Computed values

compound	symmetry	functional	atomic volume [Å^3/atom]	experimental value
Y3Co2Ge4	#12	DFT-r2SCAN	19.6	-
CsCuHfTe3	#11	r²SCAN+rVV10	32.8	-
FeAlSb6	#12	r²SCAN+rVV10	26.0	-
C13H6F5NO2	P-1	r²SCAN+rVV10	9.9	-
Li2CdSnSe4	Pna21	r²SCAN+rVV10	26.0	volume = 25.80 Å³/atom (293 K, diffraction)
CsLiPaTe3	#11	r²SCAN+rVV10	38.5	-
Mg2Ir2Ge	P4/mbm	DFT-r2SCAN	16.8	-
ZnIn2Te4	#111	r²SCAN+rVV10	33.5	-
DyBi	#225	r²SCAN+rVV10	30.7	-
C30H24MnN4O8	#2	r²SCAN+rVV10	9.6	-
Tl3Ce3TiS8	R-3m	r²SCAN+rVV10	27.9	-
SrBiSb	#11	r²SCAN+rVV10	32.9	-
C21H15BrOS	#2	r²SCAN+rVV10	10.3	-
CsMgSbTe3	#36	r²SCAN+rVV10	37.1	-
RbKSnSeS2	P-1	r²SCAN+rVV10	31.8	-
C15b HfNi5	-	DFT-r2SCAN	12.1	-
Pb2EuS3	#164	r²SCAN+rVV10	26.1	-
Pd5AuSe8	#216	DFT-r2SCAN	21.4	-
Ca2CuBe2P3	#194	DFT-r2SCAN	17.1	-
CsYCo2Br8	C2/m	r²SCAN+U+rVV10	34.2	-
NiPdS2	#115	DFT-r2SCAN	17.2	-
La3Pd4Sn4	#71	DFT-r2SCAN	24.8	-
V6O5F19	P1	r²SCAN+U+rVV10	12.3	-
Sr2InSn3	#8	DFT-r2SCAN	31.0	-